First-principles data

Crystal & Symmetry & System & lab value & Theory & Remark & Atomic volume [Å³ per atom] \\
\hline
B2 PdCu & - & at 16 GPa & PdCu (Pm-3m) at ambient pressure: volume = 13.34 Å³/atom (diffraction) & MS-B86bl & - & 12.2 \\
Ga3AlP2As2 & Pmm2 & at 0.5 GPa & - & DFT (PBEsol) & - & 21.3 \\
indium(II) selenide & C2/m & - & - & PET-MAD-S 1.6+D3(BJ) (machine-learned potential) & - & 26.9 \\
yttrium orthoscandate & R3c & - & - & CAM-B3LYP & - & 12.9 \\
Ga3AlBP5 & R3m & - & - & GFN1-xTB (tight binding) & - & 20.2 \\
Cs2PdF6 & P-3m1 & at 5 GPa & Cs2PdF6 (Fm-3m) at ambient pressure: volume = 20.25 Å³/atom (diffraction) & r2SCAN meta-GGA & - & 16.2 \\
AsPTe3 & Cm & - & - & DFT-LDA & - & 26.6 \\
Zn2GeSiN4 & I-4 & - & - & r2SCAN+D3(BJ)-ATM & - & 10.7 \\
Pt2AgGa & P4/mmm & - & - & r2SCAN meta-GGA & - & 15.4 \\
Be4Te3O & P-43m & - & - & DFT (PBEsol) & - & 17.3 \\
orpiment (diarsenic trisulfide) & P21/c & - & volume = 23.14 Å³/atom (diffraction) & PET-OMAD-S+D3(BJ) (machine-learned potential) & doubtful: it relaxed to a cell whose proportions differ from the given one's by over 8% & 19.7 \\
Hg2ZnSeTe2 & Imm2 & at 6 GPa & - & SG4 & - & 27.4 \\
SrAu2Al3 & P6/mmm & - & - & PET-OMAD-S (machine-learned potential) & - & 19.4 \\
ScZrP2 & C2/m & - & - & HSE06 hybrid DFT & - & 18.3 \\
MgHfPtZn & F-43m & at 5 GPa & - & optPBE-vdW & - & 16.7 \\
Ca3ZnN2O & P4/mmm & - & - & revM06 & - & 15.6 \\